Calculated properties

## SnPb7Te8 in Fm-3m
derived from DFT (r2SCAN) results
band gap of the r2SCAN run from which G0W0 starts: 0.62 eV

## InCsTe2 in I4/mcm
HSE06 results
theoretical least direct gap: 2.42 eV

## Y2MgPdO5 in Pca21
r²SCAN results
density: 5.71 g/cm³
energy above competing phases: 53 meV/atom
cohesive energy: 6.03 eV/atom

## WAlO4 in C2/m
r²SCAN results
shear modulus: 153.8 GPa
Young's modulus: 387 GPa

## Ag2Sr2O3 in Fdd2
r²SCAN results
volume: 17.4 Å³/atom

## SnZnCdSb2Se(10-10) slab in P3m1
r2SCAN+rVV10 results
surface energy: 0.55 J/m2

## Mn3Th2LaC6 in Amm2, u: 5.7, j: 0.67, double counting: fixed, bands: r2scan, kelvin: 600
r2SCAN+DMFT at 600 K with U = 5.7 eV, J = 0.67 eV and a fixed double counting results
magnetic ions' share of the states at the poorer edge of the gap by DMFT, taken as 0 if there is no gap or a wide band sets it: 0.00 %

## lanthanum(III) fluoride in Pmmn
r²SCAN results
theoretical least direct gap: 6.27 eV
measured: LaF3 (P-3c1): band gap 11.2 eV (at an unstated temperature)